Simulation summary

Crystal  Space group  System  Method  V/N [Å³/atom]  observed
4H-CSi  -  biaxial ε<sub>∥</sub> = +1.5%, (0001) plane  LDA  10.5  unstrained CSi (R3m): volume 10.33 Å³/atom (diffraction)
I<sub>2</sub>SeSi  C2/m  -  rev-vdW-DF2  31.3  -